DFT results

DFT-r2SCAN run on PdSb2O6 in P-31m finished: volume = 12 Å³/atom
DFT-r2SCAN run on NaAs in P2_1/c finished: volume = 23 Å³/atom
DFT-r2SCAN run on ZrOs in Pm-3m finished: volume = 18 Å³/atom; vs measured: volume 17.37 Å³/atom (diffraction)
r2SCAN+rVV10 run on TiAs2S5 in C2 finished: volume = 22 Å³/atom
DFT-PBE run on LiSc3Al2 in P-3m1 finished: volume = 20 Å³/atom
DFT-r2SCAN run on CaB2O4 in P6_3 finished: volume = 9 Å³/atom; vs measured: CaB2O4 (Pccn): volume 10.35 Å³/atom (diffraction)
DFT-r2SCAN run on KFeIO6 in P312 finished: volume = 15 Å³/atom
DFT-r2SCAN run on Li2MnAgP2 in I-42d finished: volume = 16 Å³/atom
r2SCAN+rVV10 run on NaC8 in P2/m finished: volume = 11 Å³/atom
DFT-r2SCAN run on CeTi2Te6 in R-3 finished: volume = 32 Å³/atom
DFT-r2SCAN run on Er3Pd2B14 in Cmmm finished: volume = 10 Å³/atom
DFT-PBE run on AgCd2I7 in I2_12_12_1 finished: volume = 157 Å³/atom
DFT-PBEsol run on NaZr2S4 in R-3m finished: volume = 21 Å³/atom
DFT-HSE06 run on K2S2O7 in C2 finished: volume = 17 Å³/atom; vs measured: K2S2O7 (C2/c): volume 14.95 Å³/atom (diffraction)
DFT-r2SCAN run on MnIr in I41/amd finished: volume = 14 Å³/atom; vs measured: MnIr (P4/mmm): volume 13.53 Å³/atom (diffraction)
DFT-r2SCAN run on Ti2Al5Si in P-4m2 finished: volume = 15 Å³/atom
DFT-r2SCAN run on Pb2HgWO6 in P-1 finished: volume = 17 Å³/atom
DFT-PBE run on LiBa2IO6 in Fm-3m finished: volume = 14 Å³/atom
DFT-r2SCAN run on ScMgGe in I4/mmm finished: volume = 20 Å³/atom
DFT-r2SCAN run on La4Y7Mg7Cu2 in P4mm, no spin finished: volume = 28 Å³/atom
r2SCAN+U run on BiMnOsO6 in P312 finished: volume = 12 Å³/atom
r2SCAN+D4 run on NbNI in P4/nmm finished: volume = 26 Å³/atom
r2SCAN+rVV10 run on MgMn2Sb2 in P4_2/nmc finished: volume = 27 Å³/atom
DFT-r2SCAN run on Sc2Sb in P4/nmm finished: volume = 23 Å³/atom; vs measured: volume 23.09 Å³/atom (293 K, diffraction)